Computed values

At the r2SCAN meta-GGA level, tetragonal SrEu₄Mg in P4/mmm (lattice parameters set to SrCa₄Mg values) (remark: doubtful: the average over energy may be far from the value at the Fermi level itself, and can even change the other way) shows a DOS within ~0.2 eV of E_F of 1.398 states/eV per atom and a spin polarisation of the electronic states near the Fermi level of 44.51 %.
At the DFT (PBEsol) level, orthorhombic MnFe₁₄Co in Cmmm (+0.5% uniaxial deformation along [100]) shows a V/N of 10.8 Å³ per atom.
According to PET-OMat-S (machine-learned potential), orthorhombic V₂SSe₃ in Pmm2 (remark: doubtful: it includes the strain energy of another functional's geometry) has a formation energy of -0.74 eV per atom.
According to HSE06+D3, monoclinic RuO₄ in C2/c (at 6 GPa) has a V/N of 12.6 Å³ per atom.
According to DFT (PBEsol), orthorhombic PbCd₂HgSe₄ in Ama2 has a V/N of 30.9 Å³ per atom.
At the MS1 level, cubic MgSiCo₂ in Fm3̄m shows a V/N of 11.2 Å³ per atom.
According to DFT (PBEsol), cubic RaO in F4̄3m has a density of 7.266 g/cc, a ⟨d_NN⟩ of 2.619 Å, a lattice constant a of 6.048 Å and a minimum Ra–neighbor distance d_min of 2.619 Å.
According to TPSS, orthorhombic Y₂Pt₃Pd₃ in Pmmm (+3% (001) biaxial strain, out-of-plane dimension fixed) has a DOS within ~0.2 eV of E_F of 0.737 states/eV per atom.
At the DFT (PBEsol) level, rhombohedral HgZn₃S₄ in R3m shows a V/N of 20.7 Å³ per atom.
At the GAM level, trigonal RaIrPtO₆ in P3̄1c shows a DOS within ~0.4 eV of E_F of 0.360 states/eV per atom, a spin polarisation of the electronic states near the Fermi level of -11.80 % and a largest local magnetic moment (spin contribution) of 1.253 μB.
According to r2SCAN-L, tetragonal Pd₂Ge in I4/mmm has a V/N of 16.8 Å³ per atom.
According to MACE-MPA-0 (machine-learned potential), orthorhombic U₃O₈ in Cmmm (relaxed from Cmmm) has a V/N of 15.5 Å³ per atom. In experiments on U3O8 (C222), the volume is 15.08 Å³/atom (diffraction).